First-principles data

Q: What does SevenNet-l3i5 (machine-learned potential) give for orthorhombic CoSn₄ [Ccce]?
A: The mean atomic volume is 22.7 Å³/atom.

Q: What does SCAN give for trigonal Ca₂PI [P3m1]?
A: The theoretical bandgap energy is 2.38 eV.

Q: What does MACE-MPA-0 (machine-learned potential) give for rhombohedral MoBiF₆ [R3̄]?
A: The bulk modulus B_0 is 12 GPa.

Q: What does EAM (force field) give for tetragonal Fe₈Co [I4/mmm]?
A: The bulk modulus B_0 is 173 GPa.

Q: What does HSE give for monoclinic CuHgInTe₃ [Cm]?
A: The theoretical bandgap energy is 0.53 eV.

Q: What does MACE-MPA-0 (machine-learned potential) give for cubic TaFe₃ [Pm3̄m]?
A: The mean atomic volume is 12.6 Å³/atom.

Task: estimate the mBEEF result for AuAlGeSe4 [I-4].
Answer: effective mass of electrons 0.16 m0

Task: estimate the MACE-MPA-0 (machine-learned potential) result for chalcopyrite zinc germanium arsenide [I4̄2d] (+1.6% uniaxial strain parallel to [100]).
Answer: mean atomic volume 23.5 Å³/atom
When unstrained ZnGeAs2 (I-42d) is measured, the volume is 22.40 Å³/atom (diffraction).

Q: What does rev-vdW-DF2 give for monoclinic NbWSe₅ [P2₁/m] (biaxial ε_∥ = +2.4%, (100) plane)?
A: The mean atomic volume is 22.2 Å³/atom.

Task: estimate the r²SCAN result for tetragonal MnAgIn₂Te₄ [I4̄2m] (+3% equibiaxial strain in (001), other strain components zero).
Answer: electronic density of states near the Fermi level (within about 0.2 eV) 0.364 states/eV per atom, spin polarization ratio near the Fermi energy -58.69 % and largest local magnetic moment (spin contribution) 4.222 Bohr magnetons

Task: estimate the rVV10 result for trigonal ordered TaReS₀.₅Te₃.₅ [P3m1].
Answer: theoretical bandgap energy 0.00 eV

Q: What does GGA-PBEsol give for cubic InSnSb [F4̄3m]?
A: The heat of formation is 0.17 eV per atom.

Q: What does MS1 give for rhombohedral VSn₂S₆ [R3̄] (remark: doubtful: it includes the strain energy of another functional's geometry)?
A: The heat of formation is -0.46 eV per atom.

Q: What does r²SCAN give for tetragonal NbW₂Co₄ [I4mm]?
A: The mean atomic volume is 13.4 Å³/atom.

Task: estimate the evGW0@r2SCAN result for orthorhombic aluminum tetraoxycarbide (Al₄CO₄) [Cmc2₁] (applied [010]–[100] shear of +6.75%).
Answer: theoretical smallest direct gap 6.363 eV and median optical transition energy 12.02 eV

Task: estimate the r2SCAN+rVV10 result for orthorhombic CaCoIn [Pnma] (remark: doubtful: a missing or small moment may come from starting with too little spin, or none).
Answer: electronic density of states near the Fermi level (within about 0.4 eV) 0.964 states/eV per atom

Q: What does GGA-PBEsol give for MgCd5ZnTe7 [R3m] (+2% uniaxial strain along [11-20], other dimensions held)?
A: The effective mass of electrons is 0.07 m0.

Task: estimate the r²SCAN result for Sc5Al3C [P63/mcm].
Answer: electronic density of states near the Fermi level (within about 0.4 eV) 0.680 states/eV per atom

Q: What does r2SCAN+D3(BJ) give for As4SO7 [P-1] (at 1.5 GPa)?
A: The effective mass of electrons is 1.14 m0.

Q: What does HSE12s give for monoclinic C₆H₁₈I₂N₂Pd [C2/m]?
A: The theoretical bandgap energy is 3.01 eV.

Q: What does GGA-PBEsol give for orthorhombic PbBF₅ [Pmn2₁]?
A: The heat of formation is -2.67 eV per atom.

Task: estimate the rVV10 result for C8H18N4O6 [P21/c] (at 0.5 GPa) (remark: doubtful).
Answer: effective mass of electrons 4.30 m0

Task: estimate the MACE-MPA-0 (machine-learned potential) result for PbGe3Te4 [Pm].
Answer: mean atomic volume 31.0 Å³/atom

Q: What does r2SCAN+rVV10 give for cubic Sr₂NiTaO₆ [Fm3̄m] (ferromagnetic)?
A: The electronic density of states near the Fermi level (within about 0.4 eV) is 0.148 states/eV per atom, the spin polarization ratio near the Fermi energy is 93.95 % and the largest local magnetic moment (spin contribution) is 1.027 Bohr magnetons.